Within r²SCAN, the (100) surface of CsNaSb (I4/mmm) (8.2 Å film) is found to have a work function φ of 2.68 eV.
Neutral silver on the magnesium site (next to 4 Ag, 7 Mg and 3 Rh) in trigonal Mg6RhAg2 (No. 164) (36-atom cell) was studied in PBEsol+DMFT, where its long-time d-shell moment in the paramagnet (maximum over sites) equals 0.041 μ_B and its max. d-shell μ_inst equals 0.910 μ_B.
Within r²SCAN, an iron-on-copper substitution (site 1 of 2) in tetragonal RhCu3 (No. 139) (1 in 24) is found to have a lattice parameter along the a axis of 3.675 angstrom, a c of 7.223 angstrom, a ⟨d⟩ from the doped site to its 12 NNs of 2.583 angstrom and a volumetric strain based on volume per atom of 0.343 %.
Within PBEsol, a neutral tungsten vacancy (14-fold site) in tetragonal Nb5W4Al (No. 123) (40-atom cell) is found to have an electronic density of states near the Fermi level (within about 0.4 eV) of 0.712 states/eV per atom.
Within vdW-DF, Pt substituting for Ni in CoNiAl6 (P-6m2) (1 in 4) (remark: doubtful: it includes the strain energy of another functional's geometry) is found to have a substitution energy of -0.73 eV.
Within r²SCAN, orthorhombic MnPt6Zn5 (No. 65) (remark: not the ground state) is found to have a formation enthalpy of -0.65 eV per atom.
Within GAM, the (010) face of orthorhombic SiS2 (No. 33) (11.6 Å film) is found to have an E_vac − E_CBM of 3.86 eV.
Within TM, neutral molybdenum on the titanium site in tetragonal Ti2MoBi (No. 123) (32-atom cell) is found to have an electronic density of states near the Fermi level (within about 0.4 eV) of 0.752 states/eV per atom.
monoclinic MgCd3SSe3 (No. 8) was studied in LDA (remark: doubtful: it includes the strain energy of another functional's geometry), where its formation enthalpy equals -0.74 eV per atom.
Within PBEsol, the (010) face of monoclinic Bi3PS3 (No. 11) (10.2 Å film) is found to have a valence band maximum below the vacuum level of 4.77 eV.
Within r2SCAN-L, a manganese-on-silicon substitution in β-Y2Si2O7 (1 in 6) (remark: doubtful: it includes the strain energy of another functional's geometry) is found to have a substitution energy of 4.51 eV.
The (100) face of monoclinic Ta2PtPd4 (No. 12) (8.9 Å film) was studied in PBEsol, where its E_surf equals 2.39 J m⁻².
I substituting for Te in Y4GeBi2Te (P2/m) (1 in 4) was studied in r²SCAN, where its lattice parameter along the a axis equals 7.574 angstrom, its unit-cell edge length b equals 4.364 angstrom, its c equals 7.588 angstrom, its ⟨d⟩ from the doped site to its 6 NNs equals 3.198 angstrom and its volumetric strain based on volume per atom equals 0.224 %.
The (100) face of monoclinic Sm3SbO3 (No. 12) (11.9 Å film) was studied in PET-OMat-S (machine-learned potential), where its E_surf equals 0.58 J m⁻².
NaSO2Br (P21/m) was studied in r²SCAN (remark: doubtful: it relaxed to a cell whose proportions differ from the given one's by over 8%), where its bulk elastic modulus equals 13 GPa.
Within HSE06, the (100) face of tetragonal Cs2GeI4 (No. 139) (8.7 Å film) is found to have a valence band maximum below the vacuum level of 5.11 eV.
Within PBEsol+SOC, tetragonal Hf2FePtSb2 (No. 122) is found to have a calculated energy gap of 1.12 eV.
Within PBEsol, a neutral indium vacancy (next to 4 Au, 3 Sb and 3 Sn) in monoclinic Au4In3SnSb4 (No. 8) (36-atom cell, from the pure elements) is found to have a defect formation enthalpy ΔHf of 0.31 eV.
CaAg (Pm-3m) was studied in PBEsol, where its mean atomic volume equals 24.1 Å^3/atom. As measured, CaAg (Cmcm) has a volume of 27.22 Å³/atom (diffraction).
The (100) face of tetragonal YFeSi (No. 129) (6.0 Å film) was studied in PBEsol+DMFT, where its long-time d-shell moment in the paramagnet (maximum over sites) equals 1.045 μ_B and its max. d-shell μ_inst equals 1.919 μ_B.
Within r2SCAN+SOC, a neutral indium vacancy in tetragonal BaAg2InSe4 (No. 121) (32-atom cell) is found to have an electronic density of states near the Fermi level (within about 0.4 eV) of 0.389 states/eV per atom.
Within EAM (force field), tetragonal MgZr4Cu (No. 123) is found to have a mean atomic volume of 20.5 Å^3/atom.
Within PBEsol, an indium-on-silver substitution in tetragonal Pd5AgP (No. 123) (1 in 4) is found to have an electronic density of states near the Fermi level (within about 0.4 eV) of 0.500 states/eV per atom.
Within WC, the (100) face of orthorhombic Ni3Al (No. 59) (4.0 Å film) (remark: doubtful: it includes the strain energy of another functional's geometry) is found to have an E_surf of 2.11 J m⁻².
Within AM05, triclinic Pb3CdSn2S6 (No. 2) is found to have a calculated max. energy gap near EF of 0.317 eV and a calculated E_LUMO − E_HOMO of 0.317 eV.
A chlorine-on-sulfur substitution in orthorhombic BaAu2SnS4 (No. 23) (1 in 16) was studied in r²SCAN, where its calculated max. energy gap near EF equals 0.681 eV and its calculated E_LUMO − E_HOMO equals 0.485 eV.
A bismuth-on-tin substitution (site 3 of 3) in orthorhombic Ca2AgZn3Sn4 (No. 21) (1 in 12) was studied in PBEsol, where its substitution energy equals 0.32 eV.
A neutral cobalt vacancy in rhombohedral Ir2CoPt (No. 160) (36-atom cell, from the pure elements) was studied in PBEsol, where its defect formation enthalpy ΔHf equals 1.63 eV.
Within mBEEF, the (001) face of tetragonal Ba2CuO4 (No. 139) (6.4 Å film) is found to have an electronic density of states near the Fermi level (within about 0.2 eV) of 0.642 states/eV per atom.
Within TM, a gold-on-gallium substitution in rock-salt GaTe (1 in 16) is found to have an electronic density of states near the Fermi level (within about 0.4 eV) of 0.377 states/eV per atom.
cubic FrK2As (No. 225) was studied in HSE06, where its calculated energy gap equals 1.15 eV.
The (100) face of monoclinic Ag8In2Sn (No. 12) (14.3 Å film) was studied in LDA, where its calculated energy gap equals 0.00 eV.